Calculations on Zr3NiSi4 (space group Pm) (on the lattice of Ti3NiSi4) with GGA-PBEsol yield a density of states N(E) averaged over approximately E_F ± 0.2 eV of 0.423 states/eV per atom. With GGA-PBE, we obtain for CsRbPtCl6 (space group F-43m) (at 1.5 GPa) a calculated minimum direct energy gap of 1.775 eV. With GGA-PBE, we obtain for bcc Ti a cell volume per atom of 17.3 Å3/atom. Measurements on Ti (Im-3m) find a volume of 17.68 Å³/atom (298 K, diffraction). Calculations on Mg2TiSiO6 (space group No. 146) with r²SCAN yield a directional harmonic mean hole mass ⟨1/m_h*⟩⁻¹ of 1.657 m_0. Calculations on SiP2O7 (space group P63/m) (+2% biaxial strain in the (0001) plane, other dimensions held) with LDA yield a conduction-band effective mass of 0.68 m_0. With GGA-PBE, we obtain for the manganese chromium oxide MnCrO3 (space group No. 146) a ρ_calc of 5.224 g/cm³, a mean nearest-neighbour (NN) spacing of 1.952 angstrom, a cell length a of 5.019 angstrom, a lattice parameter c of 13.54 angstrom and a mean distance between the manganese site and the 6 closest atoms of 2.021 angstrom. With optB88-vdW, we obtain for alpha-SnO a cell volume per atom of 19.1 Å3/atom. As measured, it has a volume of 17.46 Å³/atom (diffraction). Calculations on WO3 (space group P-421m) (-1.5% biaxial strain in the (001) plane) with GGA-PBE yield a cell volume per atom of 14.2 Å3/atom. Experimentally, unstrained WO3 (P21/c) has a volume of 13.24 Å³/atom (diffraction). With GGA-PBEsol, we obtain for MgS (space group P63mc) a ρ_calc of 2.075 g/cm³, a mean nearest-neighbour (NN) spacing of 2.446 angstrom, a cell length a of 4.002 angstrom, a lattice parameter c of 26.01 angstrom and a mean distance between the magnesium site and the 4 closest atoms of 2.447 angstrom. When MgS (Fm-3m) is measured, the density is 2.68 g/cm³ (pycnometry). With r2SCAN+rVV10, we obtain for ordered YSc0.5In0.5N2 (space group No. 12) (remark: doubtful: it includes the strain energy of another functional's geometry) an enthalpy of formation of -1.59 eV per atom. With r²SCAN, we obtain for the hafnium zirconium oxide Hf2ZrO6 (space group No. 139) (under 4 GPa) a conduction-band effective mass of 1.02 m_0. Calculations on PbTiO2Te (space group No. 107) with GGA-PBE yield a cell volume per atom of 18.3 Å3/atom. Calculations on ordered CdS0.5Se0.5 (space group No. 156) with HSE06 yield a calculated minimum direct energy gap of 1.644 eV. With GGA-PBE, we obtain for Ge2Pb5C (space group No. 6) an enthalpy of formation of 0.48 eV per atom. Calculations on the lithium fluoride Li2F (space group No. 164) (+1.6% uniaxial deformation along [11-20]) with GGA-PBE yield a strain energy of 0.619 meV per atom and an applied uniaxial stress (σ > 0 for tension) of 0.988 GPa. With GGA-PBE, we obtain for the cobalt platinum silicide Co4PtSi10 (space group No. 12) a cell volume per atom of 13.4 Å3/atom. With PBE+U, we obtain for the magnesium titanium oxide MgTiO3 (space group No. 99) (under 15 GPa) (remark: doubtful) a directional harmonic mean hole mass ⟨1/m_h*⟩⁻¹ of 1.436 m_0. With GGA-PBE, we obtain for the titanium oxide TiO2 (space group No. 20) (remark: doubtful) a directional harmonic mean hole mass ⟨1/m_h*⟩⁻¹ of 1.459 m_0. Experimentally, TiO2 (anatase, I41/amd) has a hole mass of 0.8 m_e (298 K). Calculations on a 2D form of ordered ZrSe1.5Te0.5 with LDA (remark: doubtful) yield a work function φ of 5.29 eV. With PET-OMAD-S (machine-learned potential), we obtain for the platinum palladium silicide Pt3PdSi4 (space group No. 6) a B_0 of 179 GPa. With PET-OMat-S (machine-learned potential), we obtain for the lead zinc sulfide PbZnS2 (space group No. 156) a C11 of 65.88 GPa, a C12 of 26.88 GPa, a C13 of 19.20 GPa, a C33 of 46.48 GPa and a C44 of -12.89 GPa. With PET-OMat-S (machine-learned potential), we obtain for ordered Ta0.5Nb0.5HfSi2 (space group No. 47) a cell volume per atom of 16.8 Å3/atom. With PBE+U, we obtain for BaCo2Si2O8 (space group No. 1) a cell length a of 5.354 angstrom, a b-axis length of 5.407 angstrom and a lattice parameter c of 8.078 angstrom. Calculations on the Cu-In-Sn compound CuInSn (space group No. 8) with GGA-PBEsol yield an enthalpy of formation of 0.08 eV per atom.